Simulation summary

AcKS2 (R-3m) by r2SCAN+rVV10 → indirect-gap exciton binding energy corrected for screening by lattice polarization 0.1640 eV, Eb (lowest exciton, electronic + ionic screening) 0.1640 eV, radius of the lowest-energy exciton including ionic screening 6.1 angstrom, relative decrease in lowest-exciton binding energy from ionic screening 46 %, phonon energy at which the cumulative ionic screening reaches 90% of its total 34 meV
PdBrF (P2/c) by r2SCAN → electronic dielectric constant 7.08
Sn2La (Cmmm) by PBEsol → density 7.49 g/cm^3, Fermi-level density of states 0.53 per eV per atom
Sr3As11P3 (P21) by r2SCAN → electronic dielectric constant 9.99
tetragonal CsAuI3 (I4/mmm) by r2SCAN → energy separation between the highest and second-highest valence bands at the VBM k-point 0.39 eV
YNiO3 (yttrium nickelate) (R-3) by r2SCAN+U → density 6.18 g/cm^3, energy above the convex hull of competing phases 44 meV per atom
La2O2(CN2) (lanthanum dioxymonocyanamide) (Cmce) by r2SCAN, of the electrons alone, at long wavelengths → refractive index (RI) 2.080, birefringence δ 0.192
K2NiF4-type ZrBa2O4 by HSE06 → calculated smallest direct gap 4.79 eV
Be5Lu (P6/mmm) by PBEsol with the coupling to phonons → electronic specific heat coefficient γ 5.08 mJ/(mol K²)
CaCuSbF (P4/nmm) by the learned potential PET-MAD, at its own relaxed structure and not DFT's → V0 (MLIP-relaxed structure) 18.73 A^3/atom, MLFF-predicted E_form after MLFF relaxation -1.845 eV atom⁻¹, MLIP energy above competing phases (MLIP-relaxed structures) 49 meV per atom
ZnLiNaSe2 (P3m1) by HSE06 → calculated smallest direct gap 2.18 eV, density 3.97 g/cm^3, energy above the convex hull of competing phases -13 meV per atom
orthorhombic perovskite calcium titanate by r2SCAN with independent particles and HSE06's gap → ε∞ (IPA) 4.98, Abbe's number 18.9, polarization anisotropy of the absorption onset 0.01 eV, linear absorption coefficient at a wavelength of 589 nm 0.00 per μm; vs lab value: electronic permittivity = 6 (square of refractive index)
Be4KAs3 (P4/mmm) by r2SCAN → E_form -0.36 eV atom⁻¹
Li2ZnGe (F-43m) by HSE06 → calculated band gap 0.36 eV
ThCaH4 (P4/mmm) by r2SCAN → calculated band gap 0.00 eV
LiMg2TcN4 (Pnma) by r2SCAN → density 3.42 g/cm^3, energy above the convex hull of competing phases 7 meV per atom, energy of cohesion 4.50 eV atom⁻¹
IrCaRbH6 (F-43m) by evGW0 → calculated band gap 5.46 eV
SnPbMg2Ba (P4/nmm) by r2SCAN+rVV10 → E_form -0.56 eV atom⁻¹
TlInSe2 (thallium indium diselenide) (Fd-3m) by r2SCAN+rVV10 → E_form -0.60 eV atom⁻¹
Cs2HfCl6 (cesium hafnium chloride) (Fm-3m) by r2SCAN → density 3.78 g/cm^3, energy above the convex hull of competing phases -69 meV per atom, energy of cohesion 4.07 eV atom⁻¹; vs lab value: density = 3.9 g/cm³ (single crystal)
TlLiTe2 (I-42d) by r2SCAN+rVV10 → static εr 13.8
In9Co2K (P6/mmm) by r2SCAN → atomic volume 23.4 A^3/atom; vs lab value: volume = 23.63 Å³/atom (293 K, diffraction)
Nb4ErC5 (I4/m) by r2SCAN → K0 273 GPa
ThMgN2 (P3m1) by r2SCAN+rVV10 → conduction-band density of states effective mass 4.13 m_e, smallest principal value of the conduction-band effective mass tensor 0.99 m_e, largest principal value of the conduction-band effective mass tensor 1.45 m_e, splitting between the lowest and next conduction bands at the conduction band minimum 1.83 eV, hole density-of-states effective mass 2.45 m_e, lowest hole effective mass in any crystal direction 0.67 m_e